First-principles data

r²SCAN predicts that the RuTm2 (3 1 0) surface (space group I4/mcm) has a work function of 2.9 eV.
r²SCANh predicts that chalcopyrite AlAgSe2 (space group I-42d) (remark: without LO-TO splitting) has a maximum zone-center phonon frequency (no LO-TO splitting) of 365 cm^-1.
r²SCAN+rVV10 predicts that MgSr2As2 (space group Ibam) has a lattice thermal conductivity along the most conductive direction at 300 K (BTE, r2SCAN) of 3.28 W/(m K).
DD-r²SCANH with spin-orbit coupling gives clinosafflorite (CoAs2) a minimum direct energy gap less the fundamental gap with the dielectric-dependent hybrid DD-r²SCANH of 0.08 eV.
r²SCAN predicts that HfNi2Si3 (space group I4/mmm) has a shear elastic modulus of 104 GPa and a Young's modulus of elasticity of 261 GPa.
HSE gives CrAgF6 (space group P-1) (temperature: 300) (remark: without scattering by spins) a κL along the highest-κL direction (BTE, HSE06, 300 K) of 3.07 W/(m K), a mean lattice contribution to the thermal conductivity at 300 K with all elements monoisotopic (Boltzmann equation, HSE06) of 1.98 W/(m K), a κph(300 K) along a from HSE06 Boltzmann transport calculations of 1.93 W/(m K), a HSE06 phonon thermal conductivity in the b direction at 300 K from Boltzmann transport theory of 1.57 W/(m K) and a lattice thermal cond. κ_latt ∥ c (T = 300 K, HSE06, Boltzmann eq.) of 3.07 W/(m K).
r²SCAN predicts that the PbCa2O4 (0 1 0) surface (space group Pbam) has a surface formation energy of 1.2 J m-2.
HSE predicts that phoenicochroite (CrPb2O5) has a V/N of 17 A^3/atom. In experiments on CrPb2O5 (C2/m), the volume is 16.09 Å³/atom (diffraction).
r²SCAN predicts that Nb3TiS6 (space group P6322) has an energy width of the hyperbolic regime of 0.00 eV, a chroma C* of 6, a L* of 70, an a* value of 2, a CIELAB b* of 6 and a flat-surface solar absorptance of 60 %.
r²SCAN gives GaMo4Se4S4 (space group F-43m) a density ρ of 5.76 g/cm3, a signed distance to the hull of all other phases (positive above) of -22 meV per atom and an energy of cohesion of 4.48 eV/atom.
r²SCAN+U predicts that stranskiite (CuZn2As2O8) has a V/N of 12 A^3/atom. Experiment gives it a volume of 12.06 Å³/atom (diffraction).
HSEsol predicts that Nb2RbPS10 (space group Pc) has a computed band gap Eg of 2.5 eV.
HSE gives BiNbO4 (space group P-1) a net spin moment of 0.0 μB per atom.
perturbation theory (r²SCAN) predicts that SnSb2Te4 (space group R-3m) has a high-frequency dielectric constant ε∞ used in the AMSET calculation of 41.1.
r²SCAN+rVV10 predicts that the Sn4SbTe3 (1 0 1) surface (space group I4/mmm) has a surface formation energy of 0.4 J m-2.
r²SCAN+U, with a whole hole gives Cu3(SeO3)2F2 (space group C2/m) (element: O, hole: whole) a first-inflection energy of the O 1s absorption edge in r2SCAN with a Hubbard U of 530.3 eV, an O K-edge first peak position (r2SCAN+U) of 532.16 eV, an O 1s X-ray absorption cross section at the lowest-energy peak from r²SCAN+U of 1.288 Mb and an energy of the strongest O K-edge peak in r2SCAN+U of 532.2 eV.
r²SCAN+DMFT at 600 K with a fixed double counting, paramagnetic, with an assumed rate for phonons predicts that Al2CoFe4 (space group R-3m) has an electrical resistivity at 600 K from dynamical mean-field theory of 163 micro-ohm cm and a thermoelectric power calculated within DMFT at 600 K of -9.9 μV K⁻¹.
r²SCAN predicts that ZnCu2SiSe2S2 (space group Pc) has a density ρ of 4.71 g/cm3, a signed distance to the hull of all other phases (positive above) of -1 meV per atom and an energy of cohesion of 3.70 eV/atom.
HSE predicts that Al2S3 (space group I41md) has a computed band gap Eg of 4.2 eV. Measurements on Al2S3 (α, P61) find a band gap of 4.1 eV (300 K).
r²SCAN+U gives VPrO3 (space group P21/c) a bulk elastic modulus of 183 GPa.
a learned potential, in random cells that it relaxed and DFT didn't predicts that Zr6ZnIn5 (space group Cmmm) (pair: In Zn) has an ordering energy ΔE_ord from a machine-learned interatomic potential, in cells optimised with that potential and not with DFT of 2 meV per atom.
r²SCAN gives LiNiSn2 (space group R3m) a √⟨v_F²⟩ of 9.44 10⁵ m/s, an unscreened plasma frequency along a of 5.99 eV, a ħω_p,b of 5.99 eV and an intraband plasma frequency for c-axis polarisation of 5.48 eV.
r²SCAN predicts that IrFe (space group Pmma) (no spin) has a density ρ of 16.97 g/cm3, an energy of cohesion of 5.63 eV/atom and a DOS at the Fermi level of 1.184 per eV per atom.
r²SCAN+rVV10 gives HgAg4Ge2S7 (space group Cc) a ΔHf of -0.3 eV/atom.